compound  symmetry  system  expt.  theory  bulk modulus [GPa]
ThNi2Si2  I4/mmm  -  -  PET-OMat-S (machine-learned potential)  149
SnMgTe2  R-3m  -  -  PET-OMat-S (machine-learned potential)  42
rock-salt NbN  -  -  bulk modulus 292 GPa (single crystal, from measured single-crystal elastic constants)  DFT (PBE)  309
BP  P6₃/mmc  -  BP (zinc blende, F-43m): bulk modulus 173 GPa (elastic measurements)  rev-vdW-DF2  72
InCuSc₂O₄  P6̄m2  -  -  r2SCAN meta-GGA  138
CdHgZn₂S₄  Cm  -  -  MACE-MPA-0 (machine-learned potential)  57
Ge₃Si  P6̄m2  -  -  DFT (PBE)  67
Zn4SSe2Te  P3m1  -  -  MACE-MPA-0 (machine-learned potential)  53
WVN₂  C2/c  -  -  PET-OMat-S (machine-learned potential)  346
Hf₂SeSCl₄  P4/mmm  -  -  PET-MAD-S 1.6 (machine-learned potential)  58
rutile GeO2  P42/mnm  at 5 GPa  GeO2 (argutite, P42/mnm) at ambient pressure: bulk modulus 258 GPa (isothermal)  PET-OMat-S (machine-learned potential)  231
TaNbSi₂  R3̄m  -  -  PET-OMAD-S (machine-learned potential)  160
LuCdSn  F4̄3m  -  -  DFT (PBEsol)  57
Ag2H6SeSO10  P1  -  -  r2SCAN meta-GGA  32
LiBiO₃  R3̄c  -  -  SevenNet-l3i5 (machine-learned potential)  96
Au₃Ag₅  Pm  -  -  SevenNet-l3i5 (machine-learned potential)  110